Computed values

Within r²SCAN+SOC, the (110) surface plane of Ta5W4Cu intermetallic in P4/mmm (4.5 Å thick) is found to have a density of states N(E) averaged over approximately E_F ± 0.2 eV of 1.087 states/eV per atom.
Within MS-B86bl, Ag3CuF8 in R-3m (remark: doubtful: the run may have ended in a false, metastable or unconverged electronic or spin state) is found to have a largest local spin magnetic moment μ_spin of 0.000 Bohr magnetons.
A neutral Zn-on-Pd antisite in YPdZnGe2 in I-4m2 (25-atom cell, from the pure elements) was studied in r²SCAN+D3(BJ) (remark: doubtful: it includes the strain energy of another functional's geometry), where its defect formation energy equals 1.54 eV.
Within DFT-HSE06, La2Co4SiGeN2 in Amm2 is found to have a density of states N(E) averaged over approximately E_F ± 0.4 eV of 0.255 states/eV per atom, a spin polarisation near the Fermi level of 9.40 % and a largest local spin magnetic moment μ_spin of 1.963 Bohr magnetons.
Within r²SCAN+D3(BJ)+SOC, Hf_Zr^0 in hafnium zirconium niobium nitride HfZrNb2N4 in P-6m2 (32-atom simulation cell) is found to have a density of states N(E) averaged over approximately E_F ± 0.4 eV of 0.359 states/eV per atom.
As substituting for Ge in In2GeTe in I-42d (1 in 8) was studied in rev-vdW-DF2, where its calculated E_LUMO − E_HOMO equals 0.000 eV.
Within MACE-MPA-0 (machine-learned potential), Ca_Li in lithium oxide LiO8 in P-1 (substitution level 1/4) (remark: doubtful: it includes the strain energy of another functional's geometry) is found to have a ΔE_sub of -2.39 eV.
Within DFT-HSE06, Ta6Mo2W3Co intermetallic in Immm is found to have an atomic volume of 16.3 A^3/atom.
Nb2VCr intermetallic in Cmmm was studied in DFT-PBEsol, where its B_0 equals 201 GPa.
Ga_Al in NbCo3Al2 intermetallic in P4/mmm (substitution level 1/8) was studied in DFT-HSE06, where its density of states N(E) averaged over approximately E_F ± 0.4 eV equals 0.351 states/eV per atom.
Cr_Cu in copper oxide Cu2O in Pn-3m (substitution level 1/16) was studied in DFT-HSE06, where its calculated largest gap near E_F equals 0.985 eV, its calculated E_LUMO − E_HOMO equals 0.985 eV, its total spin moment m_s of the cell equals 5 Bohr magnetons and its largest local spin magnetic moment μ_spin equals 3.956 Bohr magnetons. Experimentally, undoped Cu2O (cuprite, Pn-3m) has a band gap of 2.17 eV.
the yttrium nitride Y4N3 in I4/mmm was studied in DFT-HSE06 (remark: doubtful: it includes the strain energy of another functional's geometry), where its ΔE_f equals -1.52 eV atom⁻¹.
Within PET-OMat-S (machine-learned potential), Co2Ni7PtPd2 in I4mm is found to have a Debye temperature from elastic constants of 405.4 K.
Within AM05, Co_Ru^0 (site 2 of 3) in Sc6Ru5Co intermetallic in Immm (24-atom simulation cell) is found to have a density of states N(E) averaged over approximately E_F ± 0.4 eV of 0.969 states/eV per atom.
Within DFT-PBEsol, the (010) surface plane of palladium telluride Pd4Te in Fdd2 (9.9 Å thick) is found to have a density of states N(E) averaged over approximately E_F ± 0.2 eV of 0.881 states/eV per atom.
AlInGa6Te4Se4 in P1 was studied in rev-vdW-DF2, where its alloy formation enthalpy from the Cm parent compounds InGa3Te2Se2 and AlGa3Te2Se2 equals -0.148 meV/atom.
Within DFT-HSE06, the calcium palladium phosphide CaPd4P2 in P4_2/mnm is found to have a density of states N(E) averaged over approximately E_F ± 0.4 eV of 0.412 states/eV per atom.
Within optB86b-vdW, Vac_Ni^0 in Ca2NiSn2 intermetallic in C2/m (30-site supercell, all Δμ = 0 relative to the elemental phases) (remark: doubtful: it includes the strain energy of another functional's geometry) is found to have a defect formation energy of 1.02 eV.
V3W3Cr2 intermetallic in Immm was studied in DFT-PBEsol, where its wavenumber of the lowest-lying optical phonon at the Brillouin zone centre (negative if imaginary) equals 131.4 cm^-1.
Within r²SCAN+D3(BJ), the tungsten molybdenum rhenium sulfide WMo3ReS10 in Cm is found to have an a of 12.37 Å, a unit-cell edge length b of 3.197 Å, a c-axis lattice parameter of 14.21 Å, a D_calc of 6.053 g/cc, a mean nearest-neighbour distance of 2.393 Å and a lattice angle β of the conventional cell of 107.1 °.
The (010) surface plane of SbAs2Se6 in C2/c (10.4 Å thick) was studied in DFT-PBEsol, where its density of states N(E) averaged over approximately E_F ± 0.2 eV equals 0.380 states/eV per atom.
The (100) surface plane of BaCoTe2O8 in C2/m (8.5 Å thick) was studied in MACE-MPA-0 (machine-learned potential), where its γ_surf equals 0.62 J/m2.
Within DFT-HSE06, the (010) surface of CdSnO3 in P21/m (11.4 Å film) is found to have a calculated minimum direct band gap of 2.333 eV. When bulk CdSnO3 (Pnma) is measured, the band gap is 3.0 eV (powder).
Vac_Ge^0 in strontium rhodium iridium germanide SrRhIrGe2 in I-4m2 (25-atom simulation cell) was studied in mBEEF, where its density of states N(E) averaged over approximately E_F ± 0.4 eV equals 0.381 states/eV per atom.
Vac_Li^0 (site 5 of 5) in Li8TeSe3O16 in P2 (28-atom simulation cell) was studied in DFT-HSE06, where its total spin moment m_s of the cell equals 1 Bohr magnetons.
Sc2Pd2Pt2Zn3 intermetallic in Cm was studied in WC, where its density of states N(E) averaged over approximately E_F ± 0.4 eV equals 0.345 states/eV per atom.
Within DFT-HSE06, Re_W^0 in tungsten molybdenum rhenium sulfide W2MoReS8 in Imm2 (24-atom simulation cell) (remark: doubtful: the cells may differ in a second way, such as a distortion that only some of them made, so their differences needn't come from the stated change) is found to have a density of states N(E) averaged over approximately E_F ± 0.4 eV of 0.262 states/eV per atom.
Within DFT-PBEsol, CsRbCd2OSe2 in P-1 is found to have a ΔE_f of -1.01 eV atom⁻¹.
Within DFT (LDA), the (010) surface plane of BaHOBr in Pnma (6.5 Å thick) is found to have a calculated VBM–CBM gap of 3.98 eV.
Zr_Ta^0 in hafnium zirconium tantalum germanide HfZrTa2Ge2 in I4mm (30-atom simulation cell) was studied in DFT-HSE06, where its density of states N(E) averaged over approximately E_F ± 0.4 eV equals 0.404 states/eV per atom.
Within DFT-PBEsol, Vac_Zn^0 in scandium zinc oxide Sc3ZnO in Pm-3m (40-site supercell, all Δμ = 0 relative to the elemental phases) is found to have a defect formation energy of 3.77 eV.
Within OFR2, the (100) surface plane of BaAu2GaAl intermetallic in P4/nmm (9.2 Å thick) is found to have a density of states N(E) averaged over approximately E_F ± 0.2 eV of 0.676 states/eV per atom.